{"compound": "B1 lanthanum monosulfide", "method": "HSEsol", "remark": "the same as without the splitting, since it is a metal in HSEsol", "highest phonon frequency as q → 0 including the nonanalytic term [cm⁻¹]": 274}
{"compound": "rock-salt LiBr", "space_group": "Fm-3m", "method": "MS2", "remark": "without LO-TO splitting", "maximum zone-center phonon frequency (no LO-TO splitting) [cm⁻¹]": 153, "expt.": "LiBr (Fm-3m): highest zone-centre phonon 171 cm⁻¹ (film, 295 K, far-infrared transmission minimum)"}
{"compound": "tetragonal PbTiO3", "space_group": "P4mm", "system": "on the r2SCAN structure", "method": "an optimally tuned hybrid with spin-orbit coupling", "calculated bandgap energy [eV]": 3.18}
{"compound": "lutetium nickel borocarbide", "space_group": "I4/mmm", "method": "optB86b-vdW", "compression modulus [GPa]": 197}
{"compound": "Ga2Sn2S5", "space_group": "Pna21", "method": "r2SCAN", "E_f [eV per atom]": -0.69}
{"compound": "copper zinc germanium selenide", "space_group": "I-4", "system": "on the r2SCAN structure", "method": "LC-ωPBE", "calculated smallest valence-to-conduction band separation at the same k-point [eV]": 5.49, "expt.": "band gap 1.38 eV (powder, diffuse reflectance)"}
{"compound": "wurtz-stannite Cu2CdSiS4", "method": "HSE06+D3", "calculated smallest valence-to-conduction band separation at the same k-point [eV]": 2.49, "expt.": "band gap 2.45 eV (orthorhombic)"}
{"compound": "perovskite terbium scandate", "method": "r²SCAN+D3", "volume [Å³/atom]": 12.2, "expt.": "volume 12.39 Å³/atom (diffraction)"}
{"compound": "rock-salt BaSe", "space_group": "Fm-3m", "method": "r²SCAN+D4", "remark": "without LO-TO splitting", "maximum zone-center phonon frequency (no LO-TO splitting) [cm⁻¹]": 109, "expt.": "highest zone-centre phonon 100 cm⁻¹ (infrared reflection TO mode)"}
{"compound": "Tl2Hg3Se4", "space_group": "C2/c", "system": "on the r2SCAN+rVV10 structure", "method": "DD-r²SCANH with spin-orbit coupling", "calculated bandgap energy [eV]": 1.84, "expt.": "optical gap 1.57 eV (at an unstated temperature)"}
{"compound": "diamond cubic silicon", "method": "revPBE+D3", "remark": "D3 may have made this false", "ε(0)": 12.7, "expt.": "static permittivity 11.7 (cubic, 298 K)"}
{"compound": "L10 TiRh", "method": "HSE06", "spin magnetic moment of Ti [μ_B]": 0.47}
{"compound": "CoNb2O6", "space_group": "Pbcn", "method": "PBE+D3", "remark": "D3 may have made this false", "spin magnetic moment of Co [μ_B]": 2.44}
{"compound": "Co2FeGa", "space_group": "Fm-3m", "method": "optB88-vdW", "lattice constant a [angstrom]": 5.710, "expt.": "a = 5.737 Å (L2_1)"}
{"compound": "Tl2CeP2S7", "space_group": "P21/c", "method": "PBE0", "spin magnetic moment of Ce [μ_B]": 0.98}
{"compound": "ZrAu2", "space_group": "I4/mmm", "method": "r2SCAN", "E_f [eV per atom]": -0.63}
{"compound": "Heusler Ru2TiSi", "method": "revPBE+D3", "E_f [eV per atom]": -1.01}
{"compound": "Ag2MoO4", "space_group": "Fd-3m", "method": "AM05", "remark": "without LO-TO splitting", "maximum zone-center phonon frequency (no LO-TO splitting) [cm⁻¹]": 840, "expt.": "highest zone-centre phonon 873 cm⁻¹ (powder, micro-Raman)"}
{"compound": "antifluorite sodium selenide", "system": "on the r2SCAN+rVV10 structure", "method": "r²SCAN with spin-orbit coupling", "calculated smallest valence-to-conduction band separation at the same k-point [eV]": 2.60}
{"compound": "vanadium(III) oxychloride", "space_group": "Pmmn", "method": "PBE+U", "spin magnetic moment of V [μ_B]": 1.52, "expt.": "ordered moment 1.3 μB (for V, roughly, at 2 K, by neutron diffraction, on a powder)"}
{"compound": "Tl6SeI4", "space_group": "P4/mnc", "method": "MS2", "calculated bandgap energy [eV]": 1.55, "expt.": "band gap 1.86 eV (tetragonal, direct)"}
{"compound": "Zr5Ge3", "space_group": "P63/mcm", "method": "vdW-DF3-opt2", "net spin moment [μ_B/atom]": 0.00}
{"compound": "LuCoC2", "space_group": "Amm2", "method": "vdW-DF-cx", "volume [Å³/atom]": 11.1}
{"compound": "matlockite-type SrClF", "space_group": "P4/nmm", "method": "revTPSS", "compression modulus [GPa]": 51, "expt.": "bulk modulus 53.7 GPa"}